DFT results

When the trigonal MgCdS2 (11-20) surface in P3m1 (8.2 Å slab) is calculated with HSE, the theoretical minimum direct band gap is 3.483 eV. When chalcopyrite MgSnP2 is calculated with HSE06@PBE, the theoretical minimum direct band gap is 1.891 eV. We ran r²SCAN on rhombohedral PbSnSeTe in R3m and found that its theoretical minimum direct band gap is 0.266 eV. We ran LDA on the tetragonal HfO2 (100) surface in P42/nmc (10.8 Å slab) and found that its theoretical minimum direct band gap is 3.780 eV. As measured, bulk HfO2 (monoclinic, P21/c) has a smallest direct gap of 5.61 eV (powder, 300 K, diffuse reflectance). We ran r²SCAN on the rock-salt AgBr (001) surface (11.7 Å slab) and found that its theoretical minimum direct band gap is 2.606 eV. As measured, bulk AgBr (phase not stated) has a smallest direct gap of 4.44 eV (4.2 K, exciton peak plus binding energy, optical absorption). When a 2D form of rhombohedral Hg3B2O6 in R-3c (layer number N = 1) is calculated with LDA, the theoretical minimum direct band gap is 3.746 eV. When Pb3Sn2S4Se in R3m is calculated with GGA-PBE (remark: doubtful: the gap is so narrow that the bands may be crossed or inverted), the theoretical minimum direct band gap is 0.111 eV. We ran HSE on MgO in Fm-3m and found that its theoretical minimum direct band gap is 6.446 eV. In the lab, it shows a band gap of 7.7 eV (approximate). When the (10-10) surface of MgZn5O6 in P31m (9.7 Å film) is calculated with GGA-PBEsol, the theoretical minimum direct band gap is 1.588 eV. When the CuPt-ordered InAlP2 (11-20) surface (10.1 Å slab) is calculated with HSE06@PBE, the theoretical minimum direct band gap is 2.131 eV. Measurements on Al0.5In0.5P (alloy, F-43m) find a smallest direct gap of 2.69 eV (film, 5 K). We ran HSE06@PBE on MgSiSb2 in Pna21 and found that its theoretical minimum direct band gap is 1.466 eV. We ran rVV10 on a sheet of HfSn3S8 in P-3m1 (2 layers) and found that its theoretical minimum direct band gap is 0.912 eV. When the orthorhombic Ge2N2O (110) surface in Cmc21 (19.7 Å slab) is calculated with PBE0@PBE, the theoretical minimum direct band gap is 4.502 eV. We ran HSE on the (110) surface of BN in F-43m (6.4 Å film) and found that its theoretical minimum direct band gap is 4.013 eV. Experiment gives BN (hexagonal (layered), P63/mmc) a smallest direct gap of 6.42 eV (film, 300 K, photocurrent excitation spectroscopy). We ran SCAN on the monoclinic NaSbO2 (001) surface in C2/c (8.7 Å slab) and found that its theoretical minimum direct band gap is 2.358 eV. We ran HSE06@PBE on the cubic ZnSe (110) surface (8.1 Å slab) and found that its theoretical minimum direct band gap is 2.755 eV. Experiment gives bulk ZnSe (F-43m) a band gap of 2.69 eV (bulk, UV-Vis absorption).